Benchmark for C18H15AgN4O4 (P-1)

Volume. Calculations give 9.55 Å³/atom with r²SCAN+rVV10. Experiment gives 10.20 Å³/atom (294 K, diffraction).